Simulation summary

[r2SCAN meta-GGA] rock salt LaSb in Fm-3m, -1% biaxial strain parallel to (001): E_strain = 3.319 meV atom⁻¹, average of the two in-plane principal stresses (tension taken as positive) = -1.535 GPa
[r2SCAN meta-GGA] hexagonal MgB2, -1.5% strain applied along the [11-20] axis: resistivity ρ at 300 K = 6 uOhm cm; vs experiment: unstrained MgB2 (P6/mmm): resistivity = 9.6 μΩ cm (polycrystal, 300 K)